Simulation summary

1. Nb3SBr7 in P3m1, sheet, 2 layers: MACE-MPA-0+D3(BJ) (machine-learned potential) energy of cleavage 0.33 J/m^2
2. Zn$_4$Pt$_4$La$_3$ in No. 12, Zn-site Cd, 1/12 substitution: hybrid DFT (HSE06) electronic density of states near the Fermi level (within about 0.4 eV) 0.436 states/eV per atom
3. CaSr$_2$Ba$_3$ in No. 65, (1 0 0) surface, 13.3 Å slab: optB88-vdW (remark: doubtful: it includes the strain energy of another functional's geometry) surface energy per unit area 0.38 J/m^2
4. ordered Hf$_{2.5}$Zr$_{0.5}$N$_2$O$_3$ in No. 8, neutral vacant Hf site (site 3 of 5), 32-atom cell, μ$_i$ = μ$_i$(pure element): MACE-MPA-0 (machine-learned potential) formation enthalpy 10.00 eV
5. KInO2 in P63/mmc, (11-20) surface, 8.3 Å film: hybrid DFT (HSE06) surface energy per unit area 0.84 J/m^2
6. Al$_3$TiZr$_2$ in No. 194, (10-10) surface, 4.7 Å slab: DFT (PBEsol) electronic density of states near the Fermi level (within about 0.2 eV) 1.208 states/eV per atom
7. 2H-BaNiO3 in P63/mmc, Pd substituting for Ni, 1 in 6: PBEsol+DMFT largest local d moment surviving at long times in the paramagnet 0.048 μ_B, max. instantaneous d moment 1.183 μ_B
8. chalcopyrite SnCdAs$_2$, Cd-site Mn, 1/8 substitution: hybrid DFT (HSE06) calculated largest gap near E$_F$ 0.214 eV, calculated energy separation between the highest filled and lowest empty states 0.214 eV, cell spin magnetic moment 5 μ_B, highest spin moment of any atom 4.479 μ_B; vs experiment: undoped SnCdAs2 (I-42d): band gap = 0.26 eV
9. Cu$_2$LaSb$_2$Se$_2$O$_4$ in No. 139: DFT (r2SCAN) electronic density of states near the Fermi level (within about 0.4 eV) 0.264 states/eV per atom
10. CoNbP in No. 62: HSEsol calculated band gap E$_g$ 0.00 eV
11. InHf$_4$MgC$_2$ in No. 187, In-site Hg, 1/4 substitution: vdW-DF3-opt2 electronic density of states near the Fermi level (within about 0.4 eV) 0.526 states/eV per atom
12. Y$_6$AsPSb$_4$ in No. 65: WC electronic density of states near the Fermi level (within about 0.4 eV) 0.138 states/eV per atom
13. AlPSe$_3$ in No. 146, free-standing 2D crystal, 1-layer slab: DFT-LDA calculated band gap E$_g$ 0.66 eV
14. AuNaI$_3$ in No. 12, (0 1 0) surface, 8.1 Å slab: rVV10 (remark: doubtful: it includes the strain energy of another functional's geometry) surface energy per unit area 0.20 J/m^2
15. KGeNO in No. 29, (1 0 0) surface, 11.5 Å slab: GAM electron affinity χ 2.20 eV
16. CdSr$_2$AsSb in No. 36, Sb-site Sn, 1/6 substitution: DFT (r2SCAN) unit cell dimension a 4.532 Å, length of lattice vector b 17.24 Å, length of lattice vector c 8.107 Å, ⟨d$_{NN}$⟩ (dopant site, 8-fold coordination) 3.294 Å, volume change per atom 0.366 %
17. ferroelectric orthorhombic HfO$_2$, O-site F (4-fold site), 1/16 substitution: r2SCAN+D3(BJ) ΔE$_{sub}$ 2.43 eV
18. TaHf$_2$S$_4$Se$_2$ in No. 2, Se-site Sb, 1/8 substitution: r2SCAN+D3(BJ) unit cell dimension a 3.575 Å, length of lattice vector b 6.106 Å, length of lattice vector c 9.503 Å, ⟨d$_{NN}$⟩ (dopant site, 3-fold coordination) 2.830 Å, volume change per atom 1.552 %
19. Ni$_2$PtCo in No. 123: hybrid DFT (HSE06) (remark: doubtful: the cell isn't fully relaxed) incompressibility 175 GPa
20. HfSn2SiO8 in Immm: hybrid DFT (HSE06) (remark: doubtful: it includes the strain energy of another functional's geometry) formation energy -2.38 eV/atom
21. TaZrHfTiSe$_8$ in No. 10: rVV10 incompressibility 38 GPa
22. BaNiCu2 in R-3m, (11-20) surface, 6.2 Å film: DFT (r2SCAN) electronic density of states near the Fermi level (within about 0.2 eV) 0.677 states/eV per atom
23. Ga$_2$S$_2$Te, Te-site I in a sheet, 1/12 substitution: DFT (PBEsol) work function Φ 5.38 eV
24. CuAu$_3$Pd$_2$ in No. 12, Pd-site Ag (site 1 of 3), 1/12 substitution: vdW-DF-cx electronic density of states near the Fermi level (within about 0.4 eV) 0.402 states/eV per atom